{"compound": "Sr3P4", "space_group": "#43", "method": "DFT-HSE06", "calculated energy gap [eV]": 1.50}
{"compound": "Bi12CoTa3O28", "space_group": "#1", "method": "DFT-HSE06", "calculated energy gap [eV]": 1.37}
{"compound": "Tl2BaO2", "space_group": "R-3m", "method": "DFT-HSE06", "calculated energy gap [eV]": 2.39}
{"compound": "Ca3YPd4", "space_group": "P4/mmm", "method": "DFT-r2SCAN", "calculated energy gap [eV]": 0.00}
{"compound": "Sr7Al12ReO24Se2", "space_group": "#160", "method": "DFT-HSE06", "calculated energy gap [eV]": 2.64}
{"compound": "wurtz-stannite AgCd2GaS4", "method": "DD-r2SCANH with spin-orbit coupling", "calculated energy gap [eV]": 2.68, "measured": "band gap 2.15 eV (300 K)"}
{"compound": "Zn4TeSe3", "space_group": "#160", "method": "DFT-HSE06", "calculated energy gap [eV]": 1.52}
{"compound": "Cs3AgTe2", "space_group": "R-3c", "method": "DFT-HSE06", "calculated energy gap [eV]": 2.71}
{"compound": "Rb2Pb2Ge2O7", "space_group": "#164", "method": "G0W0 with spin-orbit coupling", "calculated energy gap [eV]": 5.14}
{"compound": "Ca4Fe9O17", "space_group": "#5", "method": "DFT-HSE06", "calculated energy gap [eV]": 0.00}
{"compound": "W2O3(PO4)2", "space_group": "Pnma", "method": "DFT-HSE06", "calculated energy gap [eV]": 3.98}
{"compound": "KWTeO4F3", "space_group": "#14", "system": "no spin", "method": "DFT-r2SCAN", "calculated energy gap [eV]": 4.01}
{"compound": "CuAu-ordered Ga2AsP", "space_group": "P-4m2", "method": "DFT-HSE06", "calculated energy gap [eV]": 1.90, "measured": "Ga2AsP (alloy, F-43m): band gap 2.0 eV (300 K)"}
{"compound": "Ga3AlP4", "space_group": "I-42m", "method": "G0W0 with spin-orbit coupling", "calculated energy gap [eV]": 2.44}
{"compound": "CaO", "method": "r2SCAN0", "calculated energy gap [eV]": 6.43, "measured": "band gap 7.0 eV (NaCl type, approximate value)"}
{"compound": "Cs4Ca3F10", "space_group": "I4/mmm", "method": "DD-r2SCANH with spin-orbit coupling", "calculated energy gap [eV]": 11.43}